Formula  Symmetry  System  Functional  Volume per atom [Å3/atom]  measured
BaCu2As2  I4/mmm  -  PET-OMat-S (machine-learned potential)  21  -
TaWTe4  P-6m2  -  rev-vdW-DF2  26  -
SrBi2SnO6  R32  -  SevenNet-l3i5+D3(BJ) (machine-learned potential)  17  -
Lu4Ti3O12  R-3  -  r2SCAN+D3(BJ)  11  -
SiWO5  I4mm  -  r2SCAN meta-GGA  15  -
LaSnAlTiO6  F-43m  -  TPSS  11  -
Gd2SiWO8  I-4  -  PET-OMat-S (machine-learned potential)  12  -
IrNiGe2  Pmn2_1  -  PET-OMat-S (machine-learned potential)  15  -
YTaO4  P-4m2  at 5 GPa  GGA-PBE  11  YTaO4 (P2/c) at ambient pressure: volume = 12.25 Å³/atom (diffraction)
PdGe  F-43m  -  PET-OMat-S (machine-learned potential)  23  PdGe (Pnma): volume = 15.75 Å³/atom (diffraction)
Cd2SSe  R3m  -  GGA-PBE  28  -
LaRu4P12  Im-3  -1.6% biaxial strain in the (111) plane  PET-OMAD-S (machine-learned potential)  15  -
Si4GeC3  P-43m  +1% uniaxial strain along [111]  MACE-MPA-0 (machine-learned potential)  13  -
Pb2SnS2Se  Imm2  -1.5% biaxial strain in the (001) plane  DFT-LDA  24  -
MgCd2S3  P6_3mc  +2% biaxial strain in the (10-10) plane  DFT-LDA  24  -
ScAlGa6O12  P1  +0.75% biaxial strain in the (001) plane  PET-MAD-S 1.6 (machine-learned potential)  11  -